Al3GaO6 (R3), cadmium-for-gallium substitution (Cd_Ga), substituted fraction x = 1/4 / PBEsol / computed width of the largest electronic gap close to E_F 4.087 eV / computed E_LUMO − E_HOMO 0.000 eV; vs observed: Al3GaO6 (alloy, R-3c): band gap 7.88 eV (film, XPS energy-loss onset)
Bi2OS2 (P4/nmm), 2D sheet, N = 2 layers / HSEsol / computed smallest direct gap 0.905 eV; vs observed: Bi2OS2 (P4/nmm): optical gap 0.99 eV (from a Tauc plot that assumes a direct transition, at an unstated temperature, by diffuse reflectance, on a powder)
Sn3Cu2Au (P-1), neutral nitrogen interstitial (N_i), calculated in a cell of 24 atoms / PBEsol / maximum host-atom displacement Δr_max 0.394 angstrom
Al4As3Sb (Cm) / PBE / computed smallest direct gap 0.957 eV
GeSiN2O(001) slab (P21), film 14.4 angstroms in thickness / HSE06@PBE / electron affinity (EA) 3.23 eV
orthorhombic MgSiO3 perovskite / rigid-ion Morse (force field) / atomic volume 8.7 Å³ per atom; vs observed: volume 8.13 Å³/atom (diffraction)
SnIn3 (Fm-3m) / LDA (remark: doubtful) / density of states N(E) averaged over approximately E_F ± 0.4 eV 0.443 states/eV per atom
ZrO2 (P42/nmc), (100) surface, 3.6 Å film / PBE / electron affinity (EA) 2.49 eV; vs observed: ZrO2 (phase not stated): electron affinity 2.07 eV